Formula; Symmetry; Functional; Cell volume per atom [Å³ per atom]; observed
HfPdGa; P-6m2; DFT (PBEsol); 16.6; HfPdGa (P-62c): volume = 16.99 Å³/atom (293 K, diffraction)